{"formula": "hexagonal Nb3C2Se2", "sg": "P6_3mc, No. 186", "xc": "r2SCAN+rVV10", "volume per atom [Å^3/atom]": 15.4}
{"formula": "triclinic Mg4NbV4P15O48", "sg": "P1, No. 1", "xc": "r2SCAN+U", "volume per atom [Å^3/atom]": 12.3}
{"formula": "tetragonal ZnMoO4", "sg": "I-4, No. 82", "observed": "ZnMoO4 (P-1): volume = 14.27 Å³/atom (diffraction)", "xc": "r2SCAN+U", "volume per atom [Å^3/atom]": 25.0}
{"formula": "monoclinic ordered Cs0.5Li0.5AlTeS", "sg": "C2/m, No. 12", "xc": "r2SCAN+rVV10", "volume per atom [Å^3/atom]": 29.5}